Simulation summary

OFR2 predicts that trigonal CaBa$_2$Te$_3$ in P$\bar{3}$m1 has an electron effective mass of 0.37 m_e.
r²SCAN predicts that rhombohedral AlGa$_6$N$_3$As$_4$ in R3m (on the lattice of Ga6AlN3P4) has a mean distance to the nearest neighbour of 2.096 Å and a mean distance from the As site to its 4 nearest neighbours of 2.311 Å.
GGA-PBEsol predicts that tetragonal MnCs$_2$F$_2$Cl$_4$ in I4/mmm has a formation energy of -1.91 eV/atom.
optB88-vdW predicts that trigonal AgCo in P3m1 (on the lattice of CoCu) has a magnetic moment of 0.73 μB/atom.
r²SCAN+D3(BJ)+SOC gives S in P42/mnm (at 4 GPa) (remark: doubtful) a density of states within about 0.2 eV of the Fermi level of 0.515 states/eV per atom.
LDA gives monoclinic Ag$_3$Cs$_2$I$_2$Br$_3$ in C2/m (remark: doubtful) a hole mass (harmonic mean over directions) of 1.180 m_e.
HSE gives cubic CdMgGe in F$\bar{4}$3m a calculated band gap of 0.00 eV.
EAM (force field) gives rhombohedral Cu$_2$TiCo$_2$ in R$\bar{3}$m a shear modulus (Hill average) of 38.23 GPa, a Young's modulus (Hill average) of 104.4 GPa, an elastic constant C11 of 185.9 GPa, an elastic constant C12 of 92.96 GPa, an elastic constant C13 of 90.25 GPa and an elastic constant C33 of 250.2 GPa.
PET-OMat-S (machine-learned potential) predicts that monoclinic GaIn$_3$P$_4$O$_{16}$ in C2 has a bulk modulus of 167 GPa.
Tersoff (force field) predicts that 4H-Ge in P63/mmc has a volume of 22.6 Å³/atom. Experiment gives Ge (Fd-3m) a volume of 22.63 Å³/atom (diffraction).
r²SCAN predicts that orthorhombic Cu$_3$Au$_4$Pt in Pmmm has a bulk modulus of 167 GPa.
LDA gives monoclinic TiNb$_2$HfO$_8$ in P2/m a magnetic moment of 0.08 μB/atom.
r²SCAN gives tetragonal Cr$_3$Pb$_2$As$_2$O$_2$ in I$\bar{4}$m2 a density of states within about 0.2 eV of the Fermi level of 0.369 states/eV per atom, a spin polarisation near the Fermi level of 27.51 % and a largest spin moment on one atom of 3.531 μB.
r²SCAN predicts that pyrochlore indium pyrosilicate (-1% biaxial strain in the (001) plane) (remark: doubtful) has a hole mass (harmonic mean over directions) of 1.591 m_e.
GAM predicts that WZr2Mo2C5 in R3m has a calculated band gap of 0.00 eV.
PBE+U gives orthorhombic Bi$_{16}$EuCa$_3$ in Imm2 a lattice constant a of 5.254 Å, a lattice constant b of 13.77 Å and a lattice constant c of 17.84 Å.
GGA-PBEsol predicts that CrRhPtPd in P4mm (-3% biaxial strain in the (100) plane) has a magnetic moment of 0.00 μB/atom.
PET-MAD-S 1.6+D3(BJ) (machine-learned potential) gives cubic ordered Mg$_{0.25}$Zn$_{0.75}$Se in P$\bar{4}$3m a formation energy of -1.00 eV/atom.
GGA-PBEsol predicts that AlGa$_4$InN$_6$ in Cmmm, orthorhombic (remark: without LO-TO splitting) has a highest zone-center phonon of 674 cm-1.
SCAN gives tetragonal SnIrBa in P4/nmm a density of states within about 0.2 eV of the Fermi level of 0.590 states/eV per atom.
r²SCAN+D3(BJ) predicts that C3H5NTe2 in P-1 (at 2 GPa) has a volume of 13.1 Å³/atom.
PET-OMat-S (machine-learned potential) predicts that monoclinic Cu$_{10}$Pd$_4$CoFe in C2/m (remark: without LO-TO splitting) has a highest zone-center phonon of 267 cm-1.
GGA-PBEsol gives hexagonal Zn$_6$Gd$_2$Ca in P6/mmm a density of 6.888 g/cm³, a mean distance to the nearest neighbour of 2.736 Å, a lattice constant a of 7.664 Å, a lattice constant c of 3.540 Å and a mean distance from the Gd site to its 12 nearest neighbours of 3.107 Å.
PBEsol+DMFT predicts that monoclinic Pd$_4$InCo in Pm has a calculated band gap of 0.00 eV.
r²SCAN predicts that BeCdZn2TeSe3 in Pm has a calculated smallest direct gap of 0.889 eV.
r²SCAN gives rhombohedral Mo$_3$NbTa$_2$ in R$\bar{3}$m (on the lattice of Hf2NbMo3) an elastic constant C33 of 275.4 GPa, an elastic constant C44 of 58.04 GPa, a Poisson's ratio (Hill average) of 0.342, a longitudinal speed of sound in a polycrystal of 4.887 km/s, a transverse speed of sound in a polycrystal of 2.394 km/s and an elastic Debye temperature of 303.4 K.
evGW0@r²SCAN predicts that Cd1 Hg1 Se8 Si2 Tl4 in P$\bar{4}$2m, no. 111 (lattice parameters set to Tl$_4$CdHgSi$_2$Te$_8$ values) (remark: doubtful) has an extinction coefficient at 589 nm of 0.025.
rev-vdW-DF2 gives trigonal FeC$_6$Ge$_2$N$_6$ in P$\bar{3}$ (on the lattice of FeC6Sn2N6) a mean distance to the nearest neighbour of 1.334 Å and a mean distance from the Ge site to its 3 nearest neighbours of 2.011 Å.
r²SCAN predicts that Mn3Al2Ge in Cmmm has a magnetic moment of 1.31 μB/atom.
LDA predicts that rhombohedral Fe$_3$VTa$_2$ in R$\bar{3}$m (remark: doubtful; without LO-TO splitting) has a highest zone-center phonon of 356 cm-1.
HSE gives orthorhombic Sc$_5$SbTe$_4$ in Immm a volume of 25.1 Å³/atom.
SG4 gives trigonal In$_4$Cu$_4$AgPt$_3$ in P3m1 a volume of 15.8 Å³/atom.